Simulation summary

PET-OMat-S (machine-learned potential) run on MgTiN2 (Pnma) finished: average volume per atom = 12 Å^3/atom
PBEsol run on TiCo7 (P-6m2), -1.5% equibiaxial strain in (0001) finished: average volume per atom = 11 Å^3/atom
r2SCAN+D3(BJ) run on WNb2S3Se3 (P3m1) finished: average volume per atom = 20 Å^3/atom
PBEsol run on Ag4SiGeS6 (P1), +2% uniaxial strain along [100] finished: average volume per atom = 21 Å^3/atom
LDA run on CrPd2Ag (P4/mmm), at 16 GPa finished: average volume per atom = 13 Å^3/atom
r²SCAN run on U2BiN2 (I4/mmm), +0.8% biaxial strain in the (001) plane finished: average volume per atom = 20 Å^3/atom [measured: unstrained U2BiN2 (I4/mmm): volume 19.37 Å³/atom (diffraction)]
PBEsol run on chalcopyrite lithium aluminum ditelluride finished: average volume per atom = 30 Å^3/atom
PET-OMat-S (machine-learned potential) run on Pb2NiF6 (P-3m1) finished: average volume per atom = 14 Å^3/atom